DFT results

Mo4S3SeTe4 [P3m1], +0.8% biaxial strain in the (0001) plane
functional: r²SCAN+rVV10
theoretical E_gap: 0.00 eV

Co2YGe2 [No. 139]
functional: PET-OMAD-S (machine-learned potential)
volume per atom: 15.2 Å3/atom

CoGe2Al6 [No. 189]
functional: SevenNet-0 (machine-learned potential)
elastic stiffness constant C11: 100.2 GPa
elastic stiffness constant C12: 80.16 GPa
elastic stiffness constant C13: 52.16 GPa
elastic stiffness constant C33: 83.51 GPa
elastic stiffness constant C44: -13.89 GPa

Ni4Fe [No. 87]
functional: SevenNet-0 (machine-learned potential)
lowest optical phonon frequency at Γ (imaginary shown as negative): 172.2 cm-1

Zr2HfBa3O9 [No. 164]
functional: vdW-DF3-opt2
volume per atom: 14.8 Å3/atom

TiGeO4 [No. 20]
functional: LDA
remark: doubtful: it includes the strain energy of another functional's geometry
E_f: -2.49 eV atom⁻¹

Mg2NbCu3 [P4/mmm]
functional: PBEsol
theoretical E_gap: 0.00 eV

CoHfGe [No. 129]
functional: MACE-MPA-0 (machine-learned potential)
lowest optical phonon frequency at Γ (imaginary shown as negative): 78.89 cm-1

In3Te4 [No. 166]
functional: r²SCAN+D3(BJ)
volume per atom: 31.0 Å3/atom

SnAs [No. 194], same cell size and shape as AlAs
functional: M06-SX
theoretical E_gap: 0.00 eV

SnZr2Mg [No. 139]
functional: PBEsol
E_f: -0.37 eV atom⁻¹

SnCaSrO4 [No. 26]
functional: MACE-MPA-0 (machine-learned potential)
volume per atom: 14.4 Å3/atom

Lu2Si2O7 [No. 14]
functional: HSE06
theoretical E_g^dir: 6.710 eV
experiment: Lu2Si2O7 (C2/m): optical gap 7.15 eV (10 K, exciton peak in synchrotron VUV luminescence excitation)

wolframite-type WMgO4 [No. 13], under biaxial strain of +2% in the (001) plane
functional: PBEsol
lowest optical phonon frequency at Γ (imaginary shown as negative): 90.32 cm-1

TiIrGe [P-6m2], -0.75% uniaxial strain along [0001]
functional: HSE06
lowest optical phonon frequency at Γ (imaginary shown as negative): 115.3 cm-1

SrSbS2Cl [No. 12]
functional: DD-r²SCANH
theoretical E_g^dir: 2.774 eV

InGa4P3As2 [R3m], +0.5% uniaxial strain along [11-20]
functional: PBEsol
energy difference ΔE with respect to the unstrained lattice: 0.194 meV per atom
σ (uniaxial, tension positive): 0.560 GPa

Ag2NiLa3 [No. 123], same cell size and shape as Y3NiAg2
functional: HSE06
average DOS within approximately ±0.2 eV of the Fermi level: 0.798 states/eV per atom

CoYLa [No. 71], at a pressure of 8 GPa
functional: PET-OMat-S (machine-learned potential)
remark: without LO-TO splitting
ω_max(Γ): 204 cm-1

In3TlFr2Cl6 [No. 38]
functional: optB88-vdW
directionally averaged hole effective mass (harmonic mean): 0.767 m0

Hf4N2AsTe [No. 187]
functional: r2SCAN
phonon contribution to the basal-plane electrical resistivity at 300 K: 49.38 μΩ-cm
e-ph resistivity at 300 K (I ∥ c): 39.10 μΩ-cm
EPC constant λ: 0.610
electron mean free path at 300 K: 4.131 nm

Al2GaN3 [No. 71], -2.4% strain along the [010] axis, no transverse cell relaxation
functional: r2SCAN
energy difference ΔE with respect to the unstrained lattice: 7.610 meV per atom
σ (uniaxial, tension positive): -11.97 GPa

Zn3ZrTi2 [No. 123]
functional: PBEsol
lowest optical phonon frequency at Γ (imaginary shown as negative): 115.9 cm-1

Hf3S2SeTe3 [R3], -3% biaxial strain in the (0001) plane
functional: rVV10
lowest optical phonon frequency at Γ (imaginary shown as negative): 63.62 cm-1

PdIn [Pm-3m], +1% biaxial strain in the (111) plane
functional: HSE06
volume per atom: 17.7 Å3/atom

TiMg [No. 67]
functional: r2SCAN
E_f: 0.02 eV atom⁻¹

CsPbInCl6 [P312], -2.4% uniaxial strain along [11-20], other dimensions held
functional: HSE06
theoretical E_g^dir: 4.777 eV
energy difference ΔE with respect to the unstrained lattice: 1.640 meV per atom
σ (uniaxial, tension positive): -0.584 GPa

ZrAg4Te3S [No. 8]
functional: PBEsol
directionally averaged hole effective mass (harmonic mean): 0.761 m0
G_H: 17.63 GPa
E_VRH: 47.12 GPa
isotropic Poisson ratio (VRH): 0.337
polycrystalline longitudinal elastic wave velocity v_l: 3.348 km/s

AuBa2O2Cl [No. 166]
functional: HSE06
volume per atom: 26.1 Å3/atom

AlZnSbTe [No. 160]
functional: PBEsol
elastic stiffness constant C13: 28.33 GPa
elastic stiffness constant C33: 98.25 GPa
elastic stiffness constant C44: 23.43 GPa
isotropic Poisson ratio (VRH): 0.280
polycrystalline longitudinal elastic wave velocity v_l: 4.173 km/s
polycrystalline transverse sound velocity: 2.307 km/s

Al4GeHfO10 [Amm2], at 10 GPa
functional: PBEsol
theoretical E_gap: 4.22 eV

GaCo3Mg2 [No. 166], under biaxial strain of -2% in the (0001) plane
functional: HSE06
magnetic moment per atom: 0.98 μ_B/atom